DFT results

SrF2 (Pnma) by r²SCAN -> atomic volume 14.7 Å³/atom [measured: SrF2 (Fm-3m): volume 15.54 Å³/atom (diffraction)]
Na8IrHF12 (C2/m, No. 12) by r²SCAN -> atomic volume 12.9 Å³/atom
Al5Ni3Mo4B4 (Pmmm, No. 47) by GGA-PBEsol -> atomic volume 11.4 Å³/atom
Pd2RhTh (P4_2/mmc, No. 131) by r²SCAN -> atomic volume 17.9 Å³/atom
Au2RbCs4Cl3 (P2/m, No. 10) by r²SCAN+rVV10 -> atomic volume 34.4 Å³/atom
Pd3ScB (Pm-3m, No. 221) by r²SCAN -> atomic volume 14.8 Å³/atom
Pb2Ag3Li3 (R3m, No. 160) by r²SCAN -> atomic volume 19.1 Å³/atom
Cd4Sr (Imma, No. 74) by r²SCAN -> atomic volume 26.4 Å³/atom
CaGeP2S6 (P21) by r²SCAN+rVV10 -> atomic volume 21.8 Å³/atom
RbGeF3 (R3m) by r²SCAN -> atomic volume 23.6 Å³/atom
ScCoH3 (Pm-3m) by r²SCAN -> atomic volume 7.4 Å³/atom
Bi2SrLiBr (Pmmn, No. 59) by r²SCAN+rVV10 -> atomic volume 28.8 Å³/atom
CuLu2LiTe4 (P2_1/m, No. 11) by r²SCAN+rVV10 -> atomic volume 26.9 Å³/atom
Bi2Si2Se3I2 (P-3m1) by r²SCAN+D4 -> atomic volume 30.6 Å³/atom
In2LaCa (I4/mmm, No. 139) by GGA-PBE -> atomic volume 29.9 Å³/atom
Be2Ta2Ge (P4/mbm, No. 127), spin-paired calculation by r²SCAN -> atomic volume 12.9 Å³/atom
Zn4AsTe2Br (I-4) by r²SCAN+rVV10 -> atomic volume 26.3 Å³/atom
Sc2Hg4O5 (C2/m, No. 12) by r²SCAN -> atomic volume 16.6 Å³/atom
Rh5NiHfSc (P4/mmm, No. 123) by r²SCAN -> atomic volume 14.5 Å³/atom
LiTc2Pd2 (R-3m) by r²SCAN -> atomic volume 14.2 Å³/atom
Tc4O11F6 (P-1, No. 2) by r²SCAN+rVV10 -> atomic volume 13.4 Å³/atom
lutetium oxide chloride (LuOCl) (R-3m, No. 166) by optB86b-vdW -> atomic volume 18.3 Å³/atom
PtBiBr (P4/nmm, No. 129) by r²SCAN+rVV10 -> atomic volume 25.1 Å³/atom
ordered Ba0.875Sr0.125 (Im-3m, No. 229) by r²SCAN -> atomic volume 63.9 Å³/atom
caesium calcium iodide (CsCaI3) (I4/mcm, No. 140) by r²SCAN+rVV10 -> atomic volume 44.7 Å³/atom
Ga2CdCu2Te5 (C2, No. 5) by r²SCAN -> atomic volume 28.8 Å³/atom
Mo2RbSbO8 (P2/c, No. 13) by r²SCAN+rVV10 -> atomic volume 15.8 Å³/atom
LaPdSn (P63/mmc) by r²SCAN -> atomic volume 25.9 Å³/atom
MoTaLiO6 (Pbcn, No. 60) by r²SCAN -> atomic volume 11.1 Å³/atom
FeAsTe (P21/c) by r²SCAN -> atomic volume 17.9 Å³/atom
lithium tetrahydridoberyllate (Li2BeH4) (Pna2_1, No. 33), spin-paired calculation by r²SCAN -> atomic volume 9.1 Å³/atom [measured: Li2BeH4 (P21/c): volume 8.76 Å³/atom (293 K, diffraction)]
Bi2YLuO6 (R3, No. 146) by r²SCAN+D4 -> atomic volume 15.3 Å³/atom